HSEsol run on AlGaS3 (space group Cmc2_1), 2D sheet, 2 layers finished: valence band maximum below the vacuum level = 7.28 eV
HSE run on Ca2RaSb2 (space group P-3m1), (11-20) slab, 10.3 Å film finished: valence band maximum below the vacuum level = 4.08 eV
HSE run on In2CuAgTe4 (space group I-42m), (1 0 0) slab, 9.5 Å film finished: valence band maximum below the vacuum level = 5.62 eV
HSEsol run on PtCs2F6 (space group P-3m1), (11-20) slab, 9.3 Å film finished: valence band maximum below the vacuum level = 7.61 eV
HSE12 run on VCsI3 (space group P6_3/mmc), (10-10) slab, 6.9 Å film (remark: not the ground state) finished: valence band maximum below the vacuum level = 5.58 eV
HISS run on SbSeCl (space group C2/m), sheet, 4 layers finished: valence band maximum below the vacuum level = 6.56 eV
TASK run on SrMgSi (space group Pnma), (100) surface, 15.5 Å film finished: valence band maximum below the vacuum level = 4.11 eV
r²SCAN run on CdSe (space group P42/mnm), (001) surface, 10.8 Å film finished: valence band maximum below the vacuum level = 5.87 eV [experiment: CdSe (P63mc): ionisation energy = 6.62 eV (photoemission)]
GGA-PBEsol run on MgCd3Zn2S6 (space group P31m), (10-10) surface, 6.0 Å film finished: valence band maximum below the vacuum level = 6.28 eV
rVV10 run on CuC3NH4I (space group P-1), 2D sheet, 1 layer finished: valence band maximum below the vacuum level = 4.59 eV
HSEsol run on monoclinic Cu2SiS3, (0 1 0) slab, 5.5 Å film finished: valence band maximum below the vacuum level = 6.07 eV
r2SCAN+rVV10 run on BaCF (space group C2/m), (010) surface, 10.8 Å film finished: valence band maximum below the vacuum level = 4.15 eV
GGA-PBEsol run on PbZnF6 (space group R-3), (10-10) slab, 7.6 Å film finished: valence band maximum below the vacuum level = 8.51 eV
HSE12 run on Hg4BeTe5, film, in (010) orientation,, about 9 Å thick (on the ordered crystal's own axes), with S for the outermost Te finished: valence band maximum below the vacuum level = 5.91 eV
mBEEF run on ZrHfS2Te2, 2D sheet finished: valence band maximum below the vacuum level = 5.37 eV
HSE run on Ga6P5Sb (space group Cm), (010) surface, 5.9 Å film finished: valence band maximum below the vacuum level = 5.09 eV
MVS run on Al2InP2As (space group Cm), (0 1 0) slab, 10.0 Å film finished: valence band maximum below the vacuum level = 6.03 eV
HSE12+SOC run on InAlTe3 (space group P21/c), (010) surface, 4.1 Å film finished: valence band maximum below the vacuum level = 5.92 eV
HSE12 run on MgZnO2 (space group Pmma), (100) surface, 19.1 Å film finished: valence band maximum below the vacuum level = 6.36 eV
r²SCAN run on NiSrH6 (space group R-3m), (11-20) slab, 11.6 Å film finished: valence band maximum below the vacuum level = 5.83 eV
HISS+SOC run on Sc2In3GaN6 (space group C2/m), (100) surface, 9.6 Å film finished: valence band maximum below the vacuum level = 4.66 eV
r²SCAN run on ordered Sr0.5Ca0.5O (space group P4/mmm), (1 1 0) slab, 12.4 Å film finished: valence band maximum below the vacuum level = 3.78 eV
rVV10 run on Sn2ZrSe6 (space group R-3), 2D sheet, 3 layers (remark: doubtful: the cells may differ in a second way, such as a distortion that only some of them made, so their differences needn't come from the stated change) finished: valence band maximum below the vacuum level = 5.97 eV
GGA-PBEsol run on Tl5Cl3Br2 (space group C2/m), (010) surface, 6.6 Å film finished: valence band maximum below the vacuum level = 5.48 eV